DFT results

1. N3 Ta4 (space group I4/mmm, tetragonal): SG4 volume 11.6 Å³ per atom
2. Au2 Ba1 Te2 (space group P-3m1, trigonal): optPBE-vdW volume 32.7 Å³ per atom
3. Ca6 Ge1 O2 Si1 (space group Imm2, orthorhombic), at 2 GPa: HSE volume 20.3 Å³ per atom
4. Ag2 Cd1 Ge1 S2 Se2 (space group Fmm2, orthorhombic): PET-OMat-S (machine-learned potential) volume 25.4 Å³ per atom
5. YSi2NbO8 (space group I-4): r2SCAN+rVV10 volume 9.9 Å³ per atom
6. Ni1 Ru1 Sc2 (space group P4/mmm, tetragonal): BEEF-vdW volume 16.3 Å³ per atom
7. GeSi3 (space group P-3m1): r²SCAN volume 20.7 Å³ per atom
8. TiVB4 (space group P6/mmm), 2 + 2 superlattice: PET-OMAD-S (machine-learned potential) volume 8.0 Å³ per atom
9. Al1 Ge1 Ni1 (space group F-43m, cubic): HSE volume 14.5 Å³ per atom
10. C2 Ta1 Ti3 (space group P-3m1, trigonal): GAM volume 13.1 Å³ per atom
11. Cr1 Mo1 V2 (space group F-43m, cubic), -1.5% biaxial strain in the (001) plane: HSE volume 12.8 Å³ per atom
12. B2 NiMn (space group Pm-3m, cubic), +1.6% uniaxial strain along [110]: MEAM (force field) volume 11.6 Å³ per atom [experimental value: unstrained NiMn (Pm-3m): volume 13.23 Å³/atom (diffraction)]
13. A15 W3Si: MS-PBEl volume 14.8 Å³ per atom
14. Pb4 S2 Se3 Sn1 (space group Imm2, orthorhombic): GGA-PBEsol volume 26.9 Å³ per atom
15. Co1 Pt5 (space group P-62m, hexagonal): SevenNet-0 (machine-learned potential) volume 15.1 Å³ per atom
16. MoSi2-type Ti2Pd (space group I4/mmm): r2SCAN+SOC volume 15.9 Å³ per atom [experimental value: volume 16.00 Å³/atom (diffraction)]
17. Lu2 O2 Se1 (space group P-3m1, trigonal): GGA-PBEsol volume 15.9 Å³ per atom
18. CsPdO6Br (space group P312): mBEEF volume 16.6 Å³ per atom
19. Au1 Ga1 Se2 (space group P4_2/m, tetragonal), -1% biaxial strain in the (110) plane: r²SCAN volume 30.5 Å³ per atom
20. Cu4TiTe4 (space group I-42m), -0.75% uniaxial strain along [110]: GGA-PBEsol volume 22.8 Å³ per atom
21. Be3 Hg1 S3 Te1 (space group R3m, rhombohedral): GGA-PBEsol volume 18.5 Å³ per atom
22. As2 Cu1 O2 Y2 Zn1 (space group P-4m2, tetragonal), +2.4% biaxial strain in the (110) plane: GGA-PBEsol volume 16.8 Å³ per atom
23. TiCu2 (space group P6/mmm): optB88-vdW volume 13.2 Å³ per atom
24. Al1 Nb6 Sn1 (space group Pm-3, cubic): PET-MAD-S 1.6 (machine-learned potential) volume 18.2 Å³ per atom
25. VWCr2 (space group Fm-3m): SOGGA volume 12.7 Å³ per atom
26. Ag1 Pd1 Sr2 (space group R3m, rhombohedral): HSE volume 35.8 Å³ per atom
27. Au1 Y2 Zn1 (space group P4/mmm, tetragonal): GGA-PBEsol volume 22.0 Å³ per atom
28. In1 N4 Sc2 Y1 (space group R3m, rhombohedral): GGA-PBEsol volume 12.3 Å³ per atom
29. C2 La1 Sb1 Y1 (space group I4mm, tetragonal): MACE-MPA-0 (machine-learned potential) volume 21.6 Å³ per atom
30. PtAsTe (space group Pmn21): vdW-DF-cx volume 22.5 Å³ per atom
31. Al2 In1 Zr1 (space group I-4m2, tetragonal): HISS volume 18.8 Å³ per atom
32. Hf1 S2 Se2 Sn1 (space group Cm, monoclinic): r2SCAN+D3(BJ) volume 24.6 Å³ per atom